DFT results

At the MACE-MPA-0 (machine-learned potential) level, SrCaPt₃Zn in R3m (+0.75% uniaxial strain along [1-100]) shows a mean atomic volume of 19.8 Å3/atom. At the DFT (LDA) level, RuCoAl₂ in Cmmm shows a mean atomic volume of 12.1 Å3/atom. According to DFT (r2SCAN), Nb₂CuCS₂ in P3m1 has a mean atomic volume of 14.7 Å3/atom. At the GFN1-xTB (tight binding) level, Ge₃Si in Pmma (-3% biaxial strain in the (010) plane) shows a mean atomic volume of 23.0 Å3/atom. At the DFT (LDA) level, Sc₃Bi₂Se in C2/m shows a mean atomic volume of 23.2 Å3/atom. At the PET-OMAD-S+D3(BJ) (machine-learned potential) level, Mg₂STe in I-42d shows a mean atomic volume of 26.4 Å3/atom. According to rMS-RPBEl, MgAs2 in I4122 has a mean atomic volume of 24.8 Å3/atom. According to rVV10, HfPtSe2Te2 in C2/m has a mean atomic volume of 26.2 Å3/atom. According to MACE-MPA-0 (machine-learned potential), BaAgZn₂ in Fm-3m has a mean atomic volume of 25.7 Å3/atom. According to rigid-ion Morse (force field), Sc₂SiGeO₇ in Cm (-2.25% biaxial strain in the (001) plane) has a mean atomic volume of 11.8 Å3/atom. According to OFR2, MgScInGa in Pmmm has a mean atomic volume of 19.4 Å3/atom. At the DFT-PBEsol level, ScSbFe₂O₆ in R3 (remark: not the ground state) shows a mean atomic volume of 11.2 Å3/atom. According to MACE-MPA-0 (machine-learned potential), Sc4NSe3 in Cmmm has a mean atomic volume of 18.1 Å3/atom. At the DFT-PBEsol level, Zr₂In₂N in R-3m shows a mean atomic volume of 18.8 Å3/atom. According to r2SCAN+D4, In₄NAs₃ in R3m (-2.4% biaxial strain in the (0001) plane) has a mean atomic volume of 24.0 Å3/atom. According to WC, Ca3GaO in Pm-3m has a mean atomic volume of 21.3 Å3/atom. At the DFT (LDA) level, In₂GaAlP₄ in Amm2 shows a mean atomic volume of 22.2 Å3/atom. At the DFT (r2SCAN) level, YAg₂Zn₂ in I4/mmm (+2.4% biaxial strain in the (110) plane) shows a mean atomic volume of 19.8 Å3/atom. At the PET-MAD-S 1.6 (machine-learned potential) level, ZrGe in Pnma shows a mean atomic volume of 18.9 Å3/atom. At the PET-MAD-S 1.6+D3(BJ) (machine-learned potential) level, MgSe in P42/mnm shows a mean atomic volume of 27.0 Å3/atom. According to DFT-PBEsol, Ga3Al2P2As3 in R3m has a mean atomic volume of 21.7 Å3/atom. At the PET-MAD-S 1.6 (machine-learned potential) level, BaSrF2 in R-3m (+3% biaxial strain in the (0001) plane) shows a mean atomic volume of 29.7 Å3/atom. According to r2SCAN+SOC, HfZrAg2 in P4mm has a mean atomic volume of 19.6 Å3/atom. According to DFT-PBEsol, La₄InAgS₈ in F-43m has a mean atomic volume of 27.7 Å3/atom. According to DFT-PBEsol, Sr₃CaAu₂Sb₂ in P-4m2 has a mean atomic volume of 28.3 Å3/atom. According to MACE-MPA-0 (machine-learned potential), NaBaScWO6 in F-43m has a mean atomic volume of 13.6 Å3/atom. At the rev-vdW-DF2 level, wurtzite HgS shows a mean atomic volume of 26.4 Å3/atom. Experiment gives HgS (F-43m) a volume of 25.05 Å³/atom (diffraction). At the DFT-PBEsol level, Hg5Se3Te2 in C2/m shows a mean atomic volume of 24.6 Å3/atom. According to hybrid DFT (HSE06), CaAg₄Zn₂ in I4/mmm has a mean atomic volume of 19.0 Å3/atom. According to DFT-PBEsol, blue gold (AuIn₂) (+0.8% uniaxial strain along [111]) has a mean atomic volume of 23.4 Å3/atom. In experiments on unstrained AuIn2 (Fm-3m), the volume is 22.91 Å³/atom (diffraction). According to hybrid DFT (HSE06), Ti4ZnInN2 in P-6m2 (-3% uniaxial strain along [1-100]) has a mean atomic volume of 13.3 Å3/atom. At the DFT (r2SCAN) level, AlGaSb₂ in R3m (4 + 4 superlattice) shows a mean atomic volume of 29.2 Å3/atom.